First-principles data

DFT-LDA run on ScRuIn in P-62m, (10-10) facet, t_film = 4.4 Å finished: E_vac − EF = 3.88 eV
HSE06 hybrid DFT run on CaPt3B in P-31m finished: density of electronic states g(E) within roughly 0.4 eV on either side of the Fermi level = 0.216 states/eV per atom
HSE12s run on Sr2TiO3F2 in P4/nmm, (100) facet, t_film = 9.4 Å finished: calculated E_gap = 4.61 eV; vs experimental value: bulk Sr2TiO3F2 (P4/nmm): band gap 3.36 eV (powder, 295 K, diffuse reflectance)
rMS-RPBEl run on BaSiF6 in R-3m, (11-20) facet, t_film = 14.4 Å finished: electron affinity χ = 0.97 eV
r2SCAN+D3(BJ) run on ordered Ga0.5Al0.5As0.5Sb0.5 in Cm, (010) facet, t_film = 13.3 Å finished: E_vac − EF = 4.54 eV
r2SCAN meta-GGA run on Zr2VSe6, Br_Se defect in a sheet, sublattice concentration 1/24 (remark: doubtful: it includes the strain energy of another functional's geometry) finished: energy of substitution = -1.06 eV
MACE-MPA-0 (machine-learned potential) run on ordered YSc0.5In0.5N2 in Pmm2, (100) facet, t_film = 11.9 Å finished: surface formation energy = 0.92 J m⁻²
HSE06 hybrid DFT run on InRhO3 in Pnma finished: calculated E_gap = 2.22 eV
HSE06 hybrid DFT run on MnB4, (010) slab, approximately 11 Å thick, with Al on the outermost B sites finished: density of electronic states g(E) within roughly 0.2 eV on either side of the Fermi level = 0.122 states/eV per atom, spin polarization near EF = -46.69 %, largest local spin magnetic moment μ_spin = 0.999 μB
DFT (PBEsol) run on Ag2Sn in I4/mmm, (100) facet, t_film = 9.1 Å finished: surface formation energy = 0.79 J m⁻²
DFT-LDA run on Sn2Si3 in I-4m2, Ge substituting for Sn (site 2 of 3), 1 in 12 (remark: doubtful: it includes the strain energy of another functional's geometry) finished: energy of substitution = -0.21 eV
r2SCAN+D3(BJ)-ATM run on Cs2RbNbOF5 in I4mm (remark: doubtful: the average over energy may be far from the value at the Fermi level itself, and can even change the other way) finished: density of electronic states g(E) within roughly 0.2 eV on either side of the Fermi level = 0.551 states/eV per atom
DFT (PBEsol) run on LaCoSb2 in P4/nmm, (101) facet, t_film = 4.0 Å finished: magnetic moment = 0.00 Bohr magnetons per atom
HSE06 hybrid DFT run on Ti2Ag in I4/mmm, Re_Ti defect, sublattice concentration 1/18 finished: density of electronic states g(E) within roughly 0.4 eV on either side of the Fermi level = 0.584 states/eV per atom
DFT (PBEsol) run on AgF2, (010) slab, approximately 11 Å thick, with Br on the outermost F sites (remark: doubtful) finished: density of electronic states g(E) within roughly 0.2 eV on either side of the Fermi level = 0.584 states/eV per atom
HSEsol+SOC run on IrRh3 in Pmmm, (110) surface, 10.9 Å film (remark: doubtful: it includes the strain energy of another functional's geometry) finished: surface formation energy = 2.65 J m⁻²
DFT (PBEsol) run on ordered In0.2Ga0.8P0.6As0.4 in I-4m2, O_As defect, sublattice concentration 1/6 finished: calculated largest gap near EF = 0.633 eV, calculated energy of the lowest unoccupied state relative to the highest occupied state = 0.000 eV
DFT (PBEsol) run on Ru5Co in R32, O_i^× defect, supercell size: 24 atoms finished: density of electronic states g(E) within roughly 0.4 eV on either side of the Fermi level = 0.932 states/eV per atom
HISS run on AgCuF6 in R-3, (10-10) facet, t_film = 4.5 Å finished: calculated lowest direct bandgap = 3.039 eV, largest local spin magnetic moment μ_spin = 0.050 μB
PET-OMat-S (machine-learned potential) run on PtCd3Ag in Cm finished: isotropic aggregate VS = 1.294 km s⁻¹, Debye temperature from elastic wave velocities = 163.1 K
rev-vdW-DF2 run on B3PN2 in Cmcm finished: ΔHf = -0.65 eV/atom
r2SCAN meta-GGA run on Ca2LaTaO6 in Pc, Ag substituting for Ca (4-fold site), 1 in 8 finished: unit-cell parameter a = 5.669 Å, lattice constant b = 5.936 Å, cell parameter along the c axis = 9.865 Å, average distance from the dopant site to its 4 nearest neighbors = 2.261 Å, atomic volume change ΔΩ/Ω0 = 0.453 %
r2SCAN+D3(BJ)-ATM+SOC run on Zr3Nb2N5 in C2/m finished: density of electronic states g(E) within roughly 0.2 eV on either side of the Fermi level = 0.305 states/eV per atom
rev-vdW-DF2 run on D022 NbPd3 in I4/mmm, In_Nb defect, sublattice concentration 1/9 finished: density of electronic states g(E) within roughly 0.4 eV on either side of the Fermi level = 0.511 states/eV per atom
MS0 run on ordered Ba2.5Ca0.5Mg2 in P4/mmm, (101) facet, t_film = 12.7 Å (remark: doubtful: it includes the strain energy of another functional's geometry) finished: surface formation energy = 0.46 J m⁻²
GW (G0W0 from PBEsol) run on ordered WSe0.5Te1.5 in P2_1/m, two-dimensional structure, 2-layer finished: calculated E_gap = 1.46 eV
EAM (force field) run on Ta10CuPd in P-1 finished: Hill shear modulus = 58.58 GPa, E_Hill = 157.2 GPa, maximum zone-centre phonon frequency ω_max of the modelled cell = 176.7 1/cm, ΔH_mix relative to Ta5Cu (C2/m) and Ta5Pd (C2/m) = 4.551 meV per atom, Hill-averaged Poisson ratio = 0.342, vL (polycrystal) = 3.948 km s⁻¹
HSE06 hybrid DFT run on HgGaSbTe in R3m, (11-20) facet, t_film = 8.9 Å finished: calculated E_gap = 1.38 eV
HSE06 hybrid DFT run on WTe2, two-dimensional structure finished: unit-cell parameter a = 3.519 Å, distance between the outermost atomic planes = 3.591 Å
HISS run on Ba2AuN in R3m, (11-20) facet, t_film = 7.9 Å finished: electron affinity χ = 1.45 eV
r2SCAN meta-GGA run on InSiS3, Si_In^× defect in a sheet, supercell size: 30 atoms finished: distance between the outermost atomic planes = 8.706 Å, average outward breathing displacement of the defect's nearest neighbours = -0.151 Å, maximum change in position of a host atom = 0.461 Å
r2SCAN meta-GGA run on MgPd2 in Pnma, (001) facet, t_film = 16.2 Å finished: avg. NN distance rNN = 2.651 Å, film thickness measured between the outermost atomic centers = 14.71 Å, minimum atomic pair distance r_min = 2.549 Å